Formula & Symmetry & System & experiment & Method & Remark & Result \\
\hline
Zr2PdPtGeSi & Pmm2 & - & - & PET-OMat-S (machine-learned potential) & - & Hill shear modulus 57.79 GPa; E_Hill 151.9 GPa; polycrystalline Poisson's ratio ν (Hill average) 0.314; longitudinal wave speed cL in a polycrystal 5.051 km/s; speed of sound (shear waves, polycrystal) 2.630 km/s; θD from the mean sound velocity 326.3 K \\
ordered Ge0.9Si0.1 & I-4m2 & - & - & PBE & - & Hill shear modulus 45.27 GPa; E_Hill 108.4 GPa; C11 124.5 GPa; C12 18.05 GPa; C13 36.47 GPa; C33 105.7 GPa \\
Mg-Pd-Au compound MgPd6Au & P4/mmm & - & - & PET-OMAD-S (machine-learned potential) & - & Hill shear modulus 47.05 GPa; E_Hill 128.9 GPa; C11 194.4 GPa; C12 151.3 GPa; C13 149.4 GPa; C33 194.3 GPa \\
LuScTa2O8 & P2 & - & - & MACE-MPA-0+D3(BJ) (machine-learned potential) & - & Hill shear modulus 62.32 GPa; E_Hill 164.7 GPa; polycrystalline Poisson's ratio ν (Hill average) 0.322; longitudinal wave speed cL in a polycrystal 5.401 km/s; speed of sound (shear waves, polycrystal) 2.769 km/s; θD from the mean sound velocity 402.4 K \\
lanthanum tantalum iron silicide LaTaFe4Si4 & C2/m & - & - & SevenNet-0 (machine-learned potential) & - & Hill shear modulus 51.98 GPa; E_Hill 142.1 GPa \\
alpha-cristobalite germanium oxide & P4_12_12 & - & GeO2 (amorphous): Young's modulus 43.1 GPa; GeO2 (amorphous, vitreous): shear modulus 18.1 GPa (298 K) & PET-OMat-S+D3(BJ) (machine-learned potential) & - & Hill shear modulus 22.49 GPa; E_Hill 50.74 GPa; C11 48.16 GPa; C12 7.60 GPa; C13 13.62 GPa; C33 38.95 GPa \\
Ba3ZrHf2O9 & P-3m1 & - & - & r2SCAN & - & Hill shear modulus 106.2 GPa; E_Hill 263.3 GPa; C11 305.7 GPa; C12 95.33 GPa; C13 104.3 GPa \\
scandium copper indium oxide ScCu2InO4 & C2/m & - & - & SevenNet-0 (machine-learned potential) & - & Hill shear modulus 32.06 GPa; E_Hill 88.75 GPa \\
Ag-Ni-In compound AgNi3In2 & P-6m2 & - & - & MACE-MPA-0 (machine-learned potential) & - & Hill shear modulus 40.82 GPa; E_Hill 106.5 GPa; C11 166.4 GPa; C12 79.09 GPa; C13 42.29 GPa; C33 163.5 GPa \\
cubic barium titanium oxide & - & at 4 GPa, starting from the Pm-3m structure & BaTiO3 (P4mm) at ambient pressure: shear modulus 38 GPa (ceramic, 298 K, about 99% dense, ultrasonic); BaTiO3 (cubic, Pm-3m) at ambient pressure: Young's modulus 120 GPa (ceramic, above Tc), C11 214 GPa, C12 140 GPa, C44 119 GPa & LDA & - & Hill shear modulus 137.4 GPa; E_Hill 340.1 GPa; C11 393.7 GPa; C12 127.3 GPa; C44 140.2 GPa \\
Si2SSe3 & C2 & - & - & PET-OMat-S (machine-learned potential) & - & Hill shear modulus 14.16 GPa; E_Hill 34.12 GPa; polycrystalline Poisson's ratio ν (Hill average) 0.205; longitudinal wave speed cL in a polycrystal 3.363 km/s; speed of sound (shear waves, polycrystal) 2.049 km/s; θD from the mean sound velocity 225.5 K \\
ordered Hf0.5Zr1.5CrN3 & P-3m1 & - & - & MACE-MPA-0 (machine-learned potential) & - & Hill shear modulus 108.1 GPa; E_Hill 275.2 GPa; C11 357.6 GPa; C12 84.71 GPa; C13 129.7 GPa; C33 437.3 GPa \\
AuAgSn2 & P3m1 & - & - & SevenNet-l3i5 (machine-learned potential) & - & Hill shear modulus 12.35 GPa; E_Hill 34.76 GPa; C11 75.21 GPa; C12 60.13 GPa; C13 51.50 GPa; C33 86.98 GPa \\
Au & I4/mmm & - & Au (Fm-3m): shear modulus 28.5 GPa (polycrystal, hard-drawn), Young's modulus 80 GPa & PET-OMat-S (machine-learned potential) & doubtful: it relaxed to a cell whose proportions differ from the given one's by over 8% & Hill shear modulus 13.19 GPa; E_Hill 38.36 GPa; C11 137.7 GPa; C12 136.9 GPa; C13 139.2 GPa; C33 147.3 GPa \\
magnesium copper oxide MgCu3O4 & P3m1 & - & - & PET-OMat-S (machine-learned potential) & - & Hill shear modulus 27.41 GPa; E_Hill 76.85 GPa; C11 170.3 GPa; C12 116.0 GPa; C13 102.5 GPa; C33 193.8 GPa \\
Fe-Pt-Ni compound Fe3PtNi4 & P4/mmm & - & - & EAM (force field) & - & Hill shear modulus 55.96 GPa; E_Hill 151.3 GPa; C11 294.9 GPa; C12 63.98 GPa; C13 151.1 GPa; C33 206.8 GPa \\
Ag-Mg compound Ag3Mg5 & Amm2 & - & - & PET-OMat-S (machine-learned potential) & - & Hill shear modulus 19.67 GPa; E_Hill 52.24 GPa; polycrystalline Poisson's ratio ν (Hill average) 0.328; longitudinal wave speed cL in a polycrystal 4.042 km/s; speed of sound (shear waves, polycrystal) 2.045 km/s; θD from the mean sound velocity 252.9 K \\
Co-Ag compound Co4Ag & C2 & - & - & PET-OMat-S (machine-learned potential) & - & Hill shear modulus 43.37 GPa; E_Hill 118.6 GPa; polycrystalline Poisson's ratio ν (Hill average) 0.367; longitudinal wave speed cL in a polycrystal 4.755 km/s; speed of sound (shear waves, polycrystal) 2.176 km/s; θD from the mean sound velocity 314.9 K \\
Au-Cu-Sn compound Au2CuSn & P4mm & - & - & PET-MAD-S 1.6 (machine-learned potential) & - & Hill shear modulus 15.55 GPa; E_Hill 44.28 GPa; polycrystalline Poisson's ratio ν (Hill average) 0.424; longitudinal wave speed cL in a polycrystal 2.965 km/s; speed of sound (shear waves, polycrystal) 1.078 km/s; θD from the mean sound velocity 139.4 K \\
In2AlPSb2 & I-4m2 & fixed In2AlAsSb2 cell & - & PBEsol & - & Hill shear modulus 25.85 GPa; E_Hill 64.98 GPa; C11 83.73 GPa; C12 17.58 GPa; C13 32.42 GPa; C33 68.12 GPa \\
yttrium scandium gallium oxide YScGa2O6 & R3 & - & - & MACE-MPA-0 (machine-learned potential) & - & Hill shear modulus 66.45 GPa; E_Hill 175.3 GPa; C11 277.7 GPa; C12 130.5 GPa; C13 104.5 GPa; C33 231.8 GPa \\
β-trisilicon tetranitride & - & P63 starting geometry & shear modulus 120 GPa (ceramic, 298 K, hot-pressed with MgO sintering aid), Young's modulus 317 GPa (ceramic, hot-pressed with MgO additive), C11 438 GPa (β, gas-pressure sintered polycrystal, single-crystal constants derived from X-ray elastic constants via Kröner model, X-ray diffraction), C12 195 GPa (β, single crystal), C13 127 GPa (single crystal, Brillouin scattering) & PBE & - & Hill shear modulus 120.6 GPa; E_Hill 308.5 GPa; C11 402.4 GPa; C12 180.8 GPa; C13 102.4 GPa \\
Mn-Co-Ni compound MnCo2Ni & Pmm2 & - & - & PET-OMat-S (machine-learned potential) & - & Hill shear modulus 85.03 GPa; E_Hill 208.5 GPa; polycrystalline Poisson's ratio ν (Hill average) 0.226; longitudinal wave speed cL in a polycrystal 5.255 km/s; speed of sound (shear waves, polycrystal) 3.126 km/s; θD from the mean sound velocity 462.7 K \\
HfNbGe2O8 & I-4m2 & - & - & MACE-MPA-0 (machine-learned potential) & - & Hill shear modulus 78.58 GPa; E_Hill 208.3 GPa; C11 347.3 GPa; C12 76.04 GPa; C13 138.8 GPa; C33 414.1 GPa \\
ordered In0.375Al0.625P & Cm & - & - & GFN1-xTB (tight binding) & - & Hill shear modulus 30.96 GPa; E_Hill 80.74 GPa \\
rocksalt lanthanum mononitride & - & - & - & PBE & - & Hill shear modulus 67.53 GPa; E_Hill 171.2 GPa; C11 205.4 GPa; C12 81.51 GPa; C44 71.51 GPa; polycrystalline Poisson's ratio ν (Hill average) 0.268 \\
Cd2BiTaO6 & R-3 & - & - & PBE & - & Hill shear modulus 61.09 GPa; E_Hill 160.1 GPa; C11 249.6 GPa; C12 120.9 GPa; C13 91.98 GPa \\
BAlAs2 & P-4m2 & - & - & PBE & - & Hill shear modulus 61.24 GPa; E_Hill 149.4 GPa; C11 175.8 GPa; C12 24.08 GPa; C13 56.31 GPa \\
IrCu3 & R-3m & - & - & SevenNet-0 (machine-learned potential) & - & Hill shear modulus 44.24 GPa; E_Hill 122.1 GPa; C11 275.8 GPa; C12 167.9 GPa; C13 105.9 GPa; C33 233.4 GPa \\
fcc metallic rhodium & - & - & shear modulus 148.9 GPa (polycrystal, 293 K), Young's modulus 378.54 GPa, C11 413 GPa (single crystal), C12 194 GPa (single crystal), C44 184 GPa (fcc, 300 K), Poisson's ratio 0.26 (fcc, 293 K) & GFN1-xTB (tight binding) & - & Hill shear modulus 85.53 GPa; E_Hill 223.6 GPa; C11 297.8 GPa; C12 141.1 GPa; C44 90.70 GPa; polycrystalline Poisson's ratio ν (Hill average) 0.307 \\
ordered Rb0.5Li0.5TaO3 & Fm-3m & under 2.5 GPa pressure & - & PBEsol & - & Hill shear modulus 125.4 GPa; E_Hill 315.4 GPa; C11 477.9 GPa; C12 85.58 GPa; C44 92.26 GPa \\
zinc metasilicate & Pnma & - & - & rigid-ion Morse (force field) & - & Hill shear modulus 117.1 GPa; E_Hill 302.6 GPa; E − E(Cm) -53.38 meV per atom; polycrystalline Poisson's ratio ν (Hill average) 0.292; longitudinal wave speed cL in a polycrystal 8.524 km/s; speed of sound (shear waves, polycrystal) 4.620 km/s \\